compound	space group	system	functional	remark	result	experimental value
Au<sub>3</sub>Cu	Pm-3m	+2% strain along [001], no Poisson relaxation	WC	doubtful	mean density of states in a window of roughly ±0.2 eV centred on E<sub>F</sub> 0.335 states/eV per atom	-
CdGa2S4	Fd-3m	+2.4% uniaxial strain along [001]	r²SCAN	doubtful	hole effective mass (harmonic mean over directions) 0.704 m₀	unstrained CdGa2S4 (I-4): hole mass = 0.59 m_e (single crystal, 10 K, analysis of measured exciton spectra)
In<sub>2</sub>AlP<sub>3</sub>	P3m1	-	GGA-PBEsol	-	density ρ 4.090 g/cc; average nearest-neighbor distance 2.450 angstrom; a 4.058 angstrom; lattice parameter c 9.949 angstrom; mean first-shell distance ⟨R⟩ for the P site 2.479 angstrom	-
MgCrO<sub>3</sub>	Pm-3m	-	CHGNet 0.3.0 (machine-learned potential)	-	shear modulus (VRH average) 17.77 GPa; E<sub>VRH</sub> 51.24 GPa; elastic modulus C<sub>11</sub> 152.2 GPa; elastic modulus C<sub>12</sub> 144.7 GPa; elastic modulus C<sub>44</sub> 42.95 GPa; Poisson's ratio (Voigt–Reuss–Hill average) 0.442	-
cubic Ag<sub>2</sub>O	Pn-3m	-	GGA-PBEsol	-	volume 17.6 A^3/atom	volume = 17.50 Å³/atom (diffraction)
Cu12As4S13	I-43m	+2% biaxial strain in the (001) plane, other dimensions held	PET-OMAD-S (machine-learned potential)	-	E<sub>strained</sub> − E<sub>unstrained</sub> 6.750 meV per atom; avg. in-plane stress (+ = tension) 2.829 GPa	-
Ga<sub>3</sub>P<sub>2</sub>As	P3m1	-1.6% biaxial strain parallel to (0001)	GW (G₀W₀@PBE)	-	computed band gap E<sub>g</sub> 1.70 eV	-
Zr<sub>2</sub>TiPtSi<sub>4</sub>	Pm	(100) in-plane biaxial strain of +2%, no out-of-plane cell relaxation	r²SCAN	-	computed band gap E<sub>g</sub> 0.00 eV	-
ZnHg<sub>3</sub>Te<sub>4</sub>	P-43m	-	GGA-PBEsol	-	volume 32.7 A^3/atom	-
Hf<sub>3</sub>CN<sub>2</sub>	C2/m	-1% biaxial strain parallel to (001)	AM05	-	volume 11.5 A^3/atom	-
FeNiO<sub>2</sub>	C2/m	-	GGA-PBE	-	ΔH<sub>f</sub> -0.70 eV per atom	-
Mg<sub>2</sub>HfSnO<sub>6</sub>	I4/m	-	MACE-MPA-0 (machine-learned potential)	-	volume 12.3 A^3/atom	-
TaS<sub>2</sub>	-	two-dimensional crystal, biaxial strain ε<sub>∥</sub> = -0.75%	GGA-PBEsol	-	mean density of states in a window of roughly ±0.2 eV centred on E<sub>F</sub> 0.722 states/eV per atom; E<sub>strained</sub> − E<sub>unstrained</sub> 1.879 meV per atom; average in-plane stress (tensile positive) -1.279 N/m	-
Sr2OBr2	Cmmm	-	GGA-PBE	-	ΔH<sub>f</sub> -2.29 eV per atom	-
Pb<sub>4</sub>S<sub>2</sub>SeTe	P3m1	-	PET-OMat-S (machine-learned potential)	-	bulk modulus K 30 GPa	-
CuInW<sub>2</sub>O<sub>8</sub>	P2	-	SevenNet-0 (machine-learned potential)	without LO-TO splitting	highest Γ-point phonon frequency 802 cm⁻¹	-